La3AlS (#221) / WC / density of states within about 0.2 eV of the Fermi level: 0.652 states/eV per atom
Lu2In2S (#166), lattice fixed to that of Sc2In2S / HSE06 / density of states within about 0.2 eV of the Fermi level: 0.420 states/eV per atom
Sc2CoIn (#123) / HSE06 / density of states within about 0.2 eV of the Fermi level: 0.368 states/eV per atom / spin polarisation near the Fermi level: -6.91 % / largest spin moment on one atom: 1.821 μB
γ′-Ni3Al, +2% strain along the [001] axis, no transverse cell relaxation / PBEsol / density of states within about 0.2 eV of the Fermi level: 0.908 states/eV per atom / mean Fermi velocity: 2.355 10⁵ m/s / spin polarisation near the Fermi level: -40.24 % / largest spin moment on one atom: 0.259 μB / energy relative to the unstrained cell: 3.616 meV/atom / uniaxial stress, positive in tension: 5.222 GPa [experimental value: unstrained Ni3Al (cubic Cu3Au type (L1_2), Pm-3m): ordered moment 0.075 μB (for Ni, magnetisation)]
Hf2ZrN (#65) / optB88-vdW / density of states within about 0.2 eV of the Fermi level: 0.460 states/eV per atom / mean Fermi velocity: 3.842 10⁵ m/s
Ba2Cu3Al (#8) / PBEsol+D3(BJ) / density of states within about 0.2 eV of the Fermi level: 0.678 states/eV per atom
La2PtCu (Amm2), -2.4% biaxial strain in the (100) plane / HSE06 / density of states within about 0.2 eV of the Fermi level: 0.729 states/eV per atom / mean Fermi velocity: 4.417 10⁵ m/s / energy relative to the unstrained cell: 6.766 meV/atom / mean in-plane stress, positive in tension: -1.941 GPa
4H-Ag (#194), (0001) plane strained biaxially by +1% / PBEsol / density of states within about 0.2 eV of the Fermi level: 0.274 states/eV per atom / mean Fermi velocity: 13.48 10⁵ m/s / mean in-plane stress, positive in tension: 1.887 GPa
Cu2Sn (#164), lattice fixed to that of Cu2Al / PBEsol / density of states within about 0.2 eV of the Fermi level: 0.293 states/eV per atom
Pd3Zn (#221) / HSE12 / density of states within about 0.2 eV of the Fermi level: 0.664 states/eV per atom / mean Fermi velocity: 5.018 10⁵ m/s
Ta2Se (#129) / SCAN+rVV10 / density of states within about 0.2 eV of the Fermi level: 0.590 states/eV per atom
Ta2GaB (R3m), on the lattice of Ta2GaC / AM05 / density of states within about 0.2 eV of the Fermi level: 0.293 states/eV per atom / mean Fermi velocity: 5.250 10⁵ m/s
ZrWCoSi2 (#119), (110) plane strained biaxially by -1.5% / r²SCAN / density of states within about 0.2 eV of the Fermi level: 0.577 states/eV per atom / spin polarisation near the Fermi level: -18.99 % / largest spin moment on one atom: 1.499 μB / energy relative to the unstrained cell: 8.312 meV/atom / mean in-plane stress, positive in tension: -5.880 GPa
TiMoS4 (#160), ε_[1-100] = -2.4%, uniaxial / LDA / density of states within about 0.2 eV of the Fermi level: 0.267 states/eV per atom / energy relative to the unstrained cell: 5.605 meV/atom / uniaxial stress, positive in tension: -4.554 GPa
Pd2Ni3Sn2 (#166) / r2SCAN+rVV10 / density of states within about 0.2 eV of the Fermi level: 0.567 states/eV per atom
HfZrTiSe6 (#149) / vdW-DF-cx / density of states within about 0.2 eV of the Fermi level: 0.185 states/eV per atom
ZrRhPdAu (#47) / SOGGA / density of states within about 0.2 eV of the Fermi level: 0.173 states/eV per atom / mean Fermi velocity: 3.872 10⁵ m/s / shear modulus (Hill average): 101.9 GPa / Young's modulus (Hill average): 263.7 GPa / Poisson's ratio (Hill average): 0.294 / longitudinal speed of sound in a polycrystal: 5.162 km/s
Mg6Pd2Zn (#164) / TM / density of states within about 0.2 eV of the Fermi level: 0.301 states/eV per atom
Ni2Si (#225), lattice fixed to that of Ir2Si / r2SCAN+rVV10 / density of states within about 0.2 eV of the Fermi level: 0.563 states/eV per atom / mean Fermi velocity: 5.182 10⁵ m/s / spin polarisation near the Fermi level: 25.96 % / largest spin moment on one atom: 0.206 μB
LaZnAs (#194) / optPBE-vdW / density of states within about 0.2 eV of the Fermi level: 0.391 states/eV per atom
Co2Al3 (#164) / PBEsol / density of states within about 0.2 eV of the Fermi level: 0.784 states/eV per atom / shear modulus (Hill average): 84.94 GPa / Young's modulus (Hill average): 214.3 GPa / elastic constant C11: 259.9 GPa / elastic constant C12: 106.5 GPa / elastic constant C13: 76.42 GPa
CaInN (P4/nmm) / HSE12s / density of states within about 0.2 eV of the Fermi level: 0.100 states/eV per atom
infinite-layer SrCuO2, ε_[100] = +1.5%, uniaxial / WC / density of states within about 0.2 eV of the Fermi level: 0.180 states/eV per atom / mean Fermi velocity: 6.752 10⁵ m/s
Rh7Pt (#225) / r²SCAN / density of states within about 0.2 eV of the Fermi level: 1.400 states/eV per atom
NbCu3 (#139) / HSEsol / density of states within about 0.2 eV of the Fermi level: 0.243 states/eV per atom / mean Fermi velocity: 5.777 10⁵ m/s
SrZrNi2 (P4/mmm) / PBEsol / density of states within about 0.2 eV of the Fermi level: 0.659 states/eV per atom / mean Fermi velocity: 3.644 10⁵ m/s / shear modulus (Hill average): 36.01 GPa / Young's modulus (Hill average): 93.16 GPa / elastic constant C11: 143.3 GPa / elastic constant C12: 50.47 GPa
MgHg2SSe2 (Immm) / optB88-vdW / density of states within about 0.2 eV of the Fermi level: 0.317 states/eV per atom
MgScTa (P3m1) / PBEsol+SOC / density of states within about 0.2 eV of the Fermi level: 0.662 states/eV per atom / mean Fermi velocity: 2.752 10⁵ m/s
epsilon-Ti2N / SCAN / density of states within about 0.2 eV of the Fermi level: 0.463 states/eV per atom
Rh2NiCu4 (#139) / r²SCAN / density of states within about 0.2 eV of the Fermi level: 0.958 states/eV per atom / spin polarisation near the Fermi level: -36.15 % / largest spin moment on one atom: 0.693 μB
IrRh3 (#65) / PBEsol+SOC / density of states within about 0.2 eV of the Fermi level: 1.245 states/eV per atom / mean Fermi velocity: 4.923 10⁵ m/s
Cd4Cu (#139) / PBEsol / density of states within about 0.2 eV of the Fermi level: 0.342 states/eV per atom / elastic constant C11: 71.41 GPa / elastic constant C12: 75.82 GPa / elastic constant C13: 64.52 GPa / elastic constant C33: 69.63 GPa / elastic constant C44: -13.22 GPa